First-principles data

crystal & symmetry & system & theory & remark & result & measured \\
\hline
ScRuGe & P-62m & -2.4% biaxial strain in the (0001) plane & LDA & doubtful & DOS within ~0.2 eV of E$_F$ 0.403 states/eV per atom; E$_{strain}$ 14.25 meV/atom & - \\
CsVI$_3$ & P6$_3$/mmc & spin-polarized, FM & HSE03 & - & calculated bandgap energy 3.07 eV & - \\
rhombohedral BaTiO3 & R3m & +1.5% biaxial strain in the (0001) plane & GW (G0W0 from PBE) & - & calculated minimum direct band gap 4.914 eV & unstrained BaTiO3 (tetragonal, P4mm): smallest direct gap 3.05 eV (single crystal, 298 K, from k^2 extrapolation, optical absorption edge) \\
orthorhombic YCrO$_3$ & - & - & PBE & not the ground state & lowest optical phonon frequency at Γ (imaginary shown as negative) 98.22 cm^-1 & - \\
ordered Cd$_{0.2}$Hg$_{0.8}$S$_{0.8}$Te$_{0.2}$ & R3m & - & PBE & - & cell volume per atom 28.7 Å3/atom & - \\
ZnCd3Te4 & P-43m & -3.6% uniaxial strain along [110] & MACE-MPA-0 (machine-learned potential) & - & E$_{strain}$ 5.594 meV/atom; uniaxial normal stress (compression negative) -1.444 GPa & - \\
In$_3$Ga$_3$NAs$_5$ & Pm & uniaxial strain ∥ [001]: -1.6% & LDA & - & cell volume per atom 22.3 Å3/atom & - \\
ZnGeSi2O7 & C2 & - & LDA & doubtful: it includes the strain energy of another functional's geometry & ΔH$_f$ -2.56 eV per atom & - \\
ordered W$_{0.5}$Mo$_{0.5}$O$_3$ & Pm & - & rev-vdW-DF2 & - & distance from tungsten to the closest atom in its first coordination shell 1.713 Å; longest W bond length in the first coordination shell 2.037 Å & - \\
ordered AlP$_{0.8}$As$_{0.2}$ & Imm2 & uniaxial strain ∥ [100]: -2% & PBEsol & - & cell volume per atom 20.7 Å3/atom & - \\
Sr$_2$TiPbO$_6$ & P4/mmm & - & SCAN & - & CBM effective mass 0.22 m_0 & - \\
CsY$_2$CAs & P4mm & (001) biaxial strain, ε = +1% & PBE & - & E$_{strain}$ 1.720 meV/atom; average in-plane normal stress (+ tensile, − compressive) 0.924 GPa & - \\
Ga3P2Sb & P3m1 & -3% biaxial strain in the (0001) plane & PBEsol & - & calculated bandgap energy 0.00 eV & Ga3P2Sb (alloy, F-43m): band gap 1.65 eV (film) \\
PbGeSi$_{14}$ & P$\bar{4}$2m & (100) biaxial strain, ε = -2% & PBEsol & - & E$_{strain}$ 8.095 meV/atom; average in-plane normal stress (+ tensile, − compressive) -3.152 GPa & - \\
WCrAlC & P63mc & - & MACE-MPA-0 (machine-learned potential) & - & G$_{Hill}$ 106.3 GPa; E$_{VRH}$ 272.9 GPa; C$_{11}$ 333.7 GPa; C$_{12}$ 144.8 GPa; C$_{13}$ 139.8 GPa; C$_{33}$ 378.9 GPa & - \\
ordered Si$_{0.5}$Ge$_{0.5}$O$_2$ & P2$_1$2$_1$2 & - & SevenNet-0 (machine-learned potential) & - & cell volume per atom 8.6 Å3/atom & - \\
TiVO4 & I-4m2 & +2.4% uniaxial strain along [001] & PBE & - & mean transverse normal strain -0.693 % & - \\
BeTeO$_4$ & I$\bar{4}$ & - & LAK & - & cell volume per atom 14.9 Å3/atom & - \\
LuScSi$_2$O$_7$ & C2 & (100) biaxial strain, ε = +2.4% & PBEsol & - & E$_{strain}$ 9.265 meV/atom; average in-plane normal stress (+ tensile, − compressive) 5.169 GPa & - \\
La$_2$RuTiO$_6$ & Fm$\bar{3}$m & - & SevenNet-l3i5 (machine-learned potential) & without LO-TO splitting & highest phonon wavenumber at q = 0 (without LO–TO splitting) 787 cm^-1 & - \\
TaSi5Ge6 & P-4m2 & - & PET-OMAD-S (machine-learned potential) & without LO-TO splitting & highest phonon wavenumber at q = 0 (without LO–TO splitting) 399 cm^-1 & - \\
Ge2HfZrO6 & P4/mmm & - & PBEsol & - & D$_{calc}$ 6.266 g cm⁻³; average distance from each atom to its closest neighbor 2.206 Å; unit-cell parameter a 4.076 Å; unit-cell parameter c 8.152 Å; mean Ge-site bond distance (CN = 12) 2.882 Å & - \\
K$_3$HI$_2$ & P4/mmm & - & PBE+D3(BJ) & doubtful & CBM effective mass 0.45 m_0 & - \\
ordered K$_{0.5}$Li$_{0.5}$TaO$_3$ & Pmm2 & - & HSE06@PBE & - & calculated minimum direct band gap 4.160 eV & - \\
ordered Zn$_{0.5}$Hg$_{0.5}$Te & R3m & (0001) biaxial strain, ε = -1% & PBE & without LO-TO splitting & highest phonon wavenumber at q = 0 (without LO–TO splitting) 165 cm^-1 & - \\
SrTi$_2$GeO$_6$ & P4/mmm & - & r²SCAN & - & ΔH$_f$ -2.78 eV per atom & - \\
W$_2$Ag & Fmmm & uniaxial strain ∥ [100]: -0.75% & PBE & - & DOS within ~0.2 eV of E$_F$ 0.727 states/eV per atom; mean Fermi speed 4.914 10⁵ m/s; E$_{strain}$ 0.627 meV/atom; uniaxial normal stress (compression negative) -1.343 GPa & - \\
Se & Pbam & - & LDA & - & DOS within ~0.2 eV of E$_F$ 0.483 states/eV per atom & - \\
Hf2NTe & Pmm2 & - & LAK & - & calculated bandgap energy 0.00 eV & - \\
antiperovskite Co$_4$N & - & - & PBE & - & DOS within ~0.2 eV of E$_F$ 1.331 states/eV per atom; spin polarization near E$_F$ -81.00 %; largest atomic spin magnetic moment 1.945 μ_B & Co4N (Pm-3m): ordered moment 1.75 μB (film, for Co, 17 K, polarised neutron reflectivity at 0.5 T) \\
Ga6AlAs6Sb & Cm & - & PBEsol & doubtful: the gap is so narrow that the bands may be inverted & hole effective mass (harmonic mean over directions) 0.064 m_0 & - \\
Ga3AlN4 & Pmc21 & +1.5% uniaxial strain along [100] & PBE & - & E$_{strain}$ 2.215 meV/atom; uniaxial normal stress (compression negative) 4.180 GPa & - \\